- monoclinic Sr2TaNbF14 (space group Pm, No. 6), biaxially strained by +1.5% in the (001) plane: PET-OMAD-S+D3(BJ) (machine-learned potential) volume 13.0 Å³/atom
- β-InCl (space group Cmcm): PBEsol volume 27.6 Å³/atom; vs observed: InCl (P213): volume 29.56 Å³/atom (diffraction)
- cubic Y2PdAg (space group Fm-3m, No. 225): WC volume 21.8 Å³/atom
- BiN2F5 (space group Immm): rVV10 (remark: doubtful) hole mass (harmonic mean over directions) 6.815 m_e